With HSE, we obtain for tetragonal plumbous oxide (PbO) (No. 129) an electronic permittivity of 4.89.

Calculations on orthorhombic bismuthyl iodate (BiO(IO₃)) (No. 29) (r2SCAN+rVV10 optimized structure) with an optimally tuned hybrid with spin-orbit coupling yield a calculated least direct gap of 3.94 eV.

Calculations on cubic trichromium silicide (Cr₃Si) (No. 223) with r2SCAN0 yield a spin moment of Cr of 3.44 μB.

With AM05, we obtain for Mn₅Si₃O₁₂ garnet a volume of 10.2 Å³ per atom. In experiments on it, the volume is 10.40 Å³/atom (diffraction).

Calculations on chalcopyrite cadmium tin diarsenide (No. 122) with rVV10 yield a calculated band gap of 0.00 eV. In experiments on CdSnAs2 (I-42d), the band gap is 0.26 eV.

With revPBE, we obtain for Mg4Nb2O9 (P-3c1) (remark: of the electrons alone, at long wavelengths) a refractive index of 2.00 and a birefringence of 0.0166.

Calculations on chalcopyrite zinc germanium diarsenide (No. 122) with BLYP yield a longitudinal speed of sound of 4.45 km/s, a transverse speed of sound of 2.68 km/s and a Debye temperature of 299 K. As measured, it has a transverse speed of sound of 2.73 km/s and a Debye temperature of 263 K (from elastic constants).

With PBE0, we obtain for orthorhombic diiridium trisulfide (Ir₂S₃) (No. 60) a volume of 15.6 Å³ per atom.